CaMg2Bi2 (P-3m1), at 0.5 GPa by PET-OMAD-S+D3(BJ) (machine-learned potential) -> atomic volume 27.6 Å³ per atom [lab value: CaMg2Bi2 (P-3m1) at ambient pressure: volume 29.76 Å³/atom (diffraction)]
GaB$_2$P$_3$ (No. 156), at 4 GPa by GGA-PBEsol -> atomic volume 13.7 Å³ per atom
Sr2Pd2FeRuGe4 (C222) by vdW-DF2 (remark: doubtful) -> atomic volume 21.5 Å³ per atom
BaMgAg2Te2F2 (P4mm) by PET-MAD-S 1.6 (machine-learned potential) -> atomic volume 22.0 Å³ per atom
Cd4Hg2Se4TeS (Cm) by optB88-vdW -> atomic volume 30.8 Å³ per atom
ordered Ga$_{0.75}$Al$_{0.25}$Sb (No. 25) by PET-MAD-S 1.6 (machine-learned potential) -> atomic volume 29.1 Å³ per atom
CdZn2S3 (I-4m2), -1.5% biaxial strain in the (001) plane by PET-MAD-S 1.6 (machine-learned potential) -> atomic volume 21.1 Å³ per atom
Ga$_4$NP$_2$As (No. 115) by GGA-PBEsol -> atomic volume 18.1 Å³ per atom
ordered Hf$_{0.5}$Zr$_{1.5}$Pd (No. 99), at 4 GPa by SevenNet-0 (machine-learned potential) -> atomic volume 19.6 Å³ per atom
In2Ga3As2Sb3 (R3m), +1% biaxial strain in the (10-10) plane by HSE -> atomic volume 29.3 Å³ per atom
Au$_4$MnTi (No. 65) by MACE-MPA-0 (machine-learned potential) -> atomic volume 17.1 Å³ per atom
ordered YOBr$_{0.5}$I$_{0.5}$ (No. 99) by rVV10 -> atomic volume 22.4 Å³ per atom
Zn$_3$HfY$_2$ (No. 12) by r²SCAN -> atomic volume 20.8 Å³ per atom
MnP-type NiSi by DFT-LDA -> atomic volume 11.6 Å³ per atom [lab value: volume 12.10 Å³/atom (diffraction)]
AlNaNH (No. 186) by PET-OMat-S (machine-learned potential) -> atomic volume 11.6 Å³ per atom
ordered Mg$_{0.5}$Zn$_{0.5}$S$_{0.25}$Te$_{0.75}$ (No. 25) by PBEsol+D3(BJ) -> atomic volume 27.7 Å³ per atom
gamma′-AlNi$_3$ (No. 221), uniaxially strained by -1% along [001] by r²SCAN -> atomic volume 10.9 Å³ per atom
MgCa$_2$PAs (No. 36) by r²SCAN -> atomic volume 24.5 Å³ per atom
Ta3Ni2 (I4/mmm) by EAM (force field) -> atomic volume 15.1 Å³ per atom
Hf$_2$CS MAX phase by SevenNet-0 (machine-learned potential) -> atomic volume 14.9 Å³ per atom
Mo$_4$TaTi (No. 65) by EAM (force field) -> atomic volume 16.2 Å³ per atom
SnGa$_2$MgO$_6$ (No. 164) by rVV10 -> atomic volume 12.1 Å³ per atom
SiGe$_2$ (No. 20) by GFN1-xTB (tight binding) -> atomic volume 21.6 Å³ per atom
Ga$_5$InSb$_6$ (No. 157) by SCAN+rVV10 -> atomic volume 29.4 Å³ per atom
ordered Hf$_{1.75}$Zr$_{0.25}$Al (No. 8) by PET-OMat-S (machine-learned potential) -> atomic volume 20.5 Å³ per atom
ordered Zn$_{0.5}$Cd$_{0.5}$Se (No. 156), (4+4) SL by Stillinger-Weber (force field) -> atomic volume 25.1 Å³ per atom
InHgPdBa (No. 160) by r²SCAN -> atomic volume 29.0 Å³ per atom
ordered AlI$_{0.5}$Br$_{0.5}$ (No. 12) by optPBE-vdW -> atomic volume 37.3 Å³ per atom
C2N2 (Pbca), at 4 GPa by HSE06+D3 -> atomic volume 13.2 Å³ per atom
Sn$_3$As$_2$S$_6$ (No. 147) by HSE -> atomic volume 25.8 Å³ per atom
MnGaSi (I4/mmm) by DFT-LDA -> atomic volume 12.8 Å³ per atom
Ce2N2Se (P-3m1) by r2SCAN+rVV10+SOC -> atomic volume 18.5 Å³ per atom